Calculated properties

- icosahedral boron arsenide (B6As), (0001)-oriented surface, 7.9-Å-thick slab: PBE calculated direct band gap 1.355 eV; vs experimental value: B6As (R-3m): smallest direct gap = 3.46 eV (film, room-temperature spectroscopic ellipsometry)
- MoPO5 in P4/n, Sn substituting for P, 1 in 4: r²SCAN total magnetization of the cell 3 μ_B, largest atomic spin magnetic moment 0.646 μ_B
- manganese sulfide (MnS) in R-3m: PBEsol a 3.579 Å, c-axis lattice parameter 8.652 Å
- (100)-oriented CdBiS2Br surface in C2/m, 19.9-Å-thick slab: PBE surface energy 0.31 J/m^2
- B3N2P in R32, N-site Si (SiN) (site 2 of 2), substituted fraction x = 1/12: HSE03 calculated width of the largest electronic gap close to E_F 0.494 eV, calculated energy gap between occupied and unoccupied states 0.285 eV, largest atomic spin magnetic moment 0.105 μ_B
- (11-20)-oriented γ-molybdenum monocarbide surface, 5.8-Å-thick slab: PBEsol average distance from each atom to its closest neighbor 2.078 Å, height difference between the highest and lowest nuclei in the film 4.126 Å, minimum nearest-neighbour distance 2.018 Å
- ordered CdS0.75Se0.25 in P3m1, Cd-site Au (AuCd) (site 4 of 4), x_Au = 6.25%: RPBE (remark: doubtful) total magnetization of the cell 0.450 μ_B, largest atomic spin magnetic moment 0.118 μ_B
- ReSTe in F-43m, (001) surface, 10.2 Å film: PET-OMAD-S (machine-learned potential) surface energy 0.55 J/m^2
- (11-20)-oriented CuPt-ordered Ga0.5Al0.5As surface, 12.2-Å-thick slab: HSE06@PBE calculated VBM–CBM gap 1.60 eV
- YAuGe in P63mc, (11-20) surface, 6.7 Å film: r²SCAN workfunction 4.22 eV
- InAl2Sb3 in P3m1, (11-20) surface, 9.0 Å film: PBE E_vac − E_VBM 4.77 eV
- AgBiOCl2 in Cmcm: r2SCAN+D3(BJ) (remark: doubtful: differences from other cells or methods may come from unequal k-meshes, smearings or other settings) CBM effective mass 0.45 m_e
- CoFe in Cmmm, (100) surface, 5.6 Å film: SevenNet-0 (machine-learned potential) surface energy 2.66 J/m^2
- NbMoSe4 in P-6m2, Mo-site Bi (BiMo), substituted fraction x = 1/4: rSCAN electronic DOS in a window of about ±0.4 eV centered on the Fermi energy 0.587 states/eV per atom
- PtPd2Ni3Si3 in Amm2: PBEsol electronic DOS in a window of about ±0.4 eV centered on the Fermi energy 0.245 states/eV per atom
- TiN in P63/mmc, (10-10) surface, 7.6 Å film: PBE electronic DOS in a window of about ±0.2 eV centered on the Fermi energy 0.387 states/eV per atom
- Hf7ZrCN7 in P1, O substituting for N (site 4 of 7), 1 in 14: PBEsol electronic DOS in a window of about ±0.4 eV centered on the Fermi energy 0.236 states/eV per atom
- TiNbO4 in I-4m2, (100) surface, 7.8 Å film: PBEsol average distance from each atom to its closest neighbor 1.879 Å, height difference between the highest and lowest nuclei in the film 6.211 Å, minimum nearest-neighbour distance 1.782 Å
- lead sulfite (PbSO3) in P21/m, (010)-oriented surface, 8.0-Å-thick slab: r²SCAN EA 3.28 eV
- (11-20)-oriented RuIrSi4 surface in R-3m, 8.0-Å-thick slab: PBE workfunction 4.78 eV
- HfSnO4 in P21/m: LDA enthalpy of formation -2.95 eV/atom
- aluminum nitride (AlN), (110) surface slab, with a thickness of about 11 Å: r²SCAN E_vac − E_VBM 5.80 eV
- (100)-oriented ferroelectric orthorhombic hafnium oxide surface, 13.2-Å-thick slab: r²SCAN surface energy 1.58 J/m^2
- silver chloride (AgCl) in P63mc, (10-10)-oriented surface, 3.6-Å-thick slab: HSE06@PBE E_vac − E_VBM 6.64 eV; vs experimental value: AgCl (Fm-3m): ionisation energy = 6 eV (photoemission threshold)
- Al4SbAs3 in P-43m: r²SCAN bulk modulus 70 GPa
- (10-10)-oriented NiMn surface in R-3m, 7.7-Å-thick slab: r²SCAN (remark: doubtful) workfunction 4.63 eV
- (100)-oriented GaAl6 surface in C2/m, 4.7-Å-thick slab: LDA surface energy 1.04 J/m^2
- Hf3S5Se in R3, atomically thin sheet, 1L: PBEsol CBM effective mass 0.41 m_e
- ordered Ta0.5Nb0.5Se4 in P422: PBE electronic DOS in a window of about ±0.2 eV centered on the Fermi energy 0.262 states/eV per atom
- ordered In0.125Al0.875N in P3m1, Al-site Cd (CdAl) (site 1 of 7), x_Cd = 3.57%: PBEsol a 3.168 Å, c-axis lattice parameter 20.59 Å, average nearest-neighbor distance at the 4-coordinate dopant site 2.156 Å, relative change in mean atomic volume 1.279 %
- (110)-oriented FeCoPt2 surface in Pmmm, 6.6-Å-thick slab: PET-OMat-S (machine-learned potential) surface energy 1.75 J/m^2
- CuNiZn2Al8 in P422: PET-OMat-S (machine-learned potential) enthalpy of formation -0.13 eV/atom